First-principles data

Compound  Symmetry  System  Theory  Mean atomic volume [Å3/atom]  measured
ScGa₂N₃  Amm2, orthorhombic  -  r2SCAN  11.9  -
Pd₂B  Pnnm, orthorhombic  -0.8% [010] uniaxial strain  PBEsol  12.4  unstrained Pd2B (Pnnm): volume = 12.47 Å³/atom (diffraction)
FeCo2Ni  I-4m2  +1.6% biaxial strain in the (001) plane  SevenNet-0 (machine-learned potential)  11.2  -
C₁₄H₄Te₁₂  P-1, triclinic  pressure: 3 GPa  r2SCAN+rVV10  18.1  -
ordered WSi₁.₅Ge₀.₅  Amm2, orthorhombic  -1.2% [100] uniaxial strain  PET-OMAD-S (machine-learned potential)  13.6  -
4H-zinc monosulfide  -  -  Stillinger-Weber (force field)  19.7  volume = 19.81 Å³/atom (4-layer polytype, diffraction)
Mg4Sn3Se5Te2  R3m  -  r2SCAN  25.0  -
Ni₂AgSn  Ama2, orthorhombic  -  SevenNet-l3i5 (machine-learned potential)  15.1  -
BeHg₃S₄  P-43m, cubic  -  PBEsol  22.1  -
YWAs₃  P2₁/m, monoclinic  (001) biaxial strain, ε = -1%  MACE-MPA-0 (machine-learned potential)  29.9  -
RbBiH₆  Pmmm, orthorhombic  pressure: 2.5 GPa  optB88-vdW  15.1  -
VCoNiSi3  R3m  +2.25% uniaxial strain along [1-100]  r2SCAN  13.1  -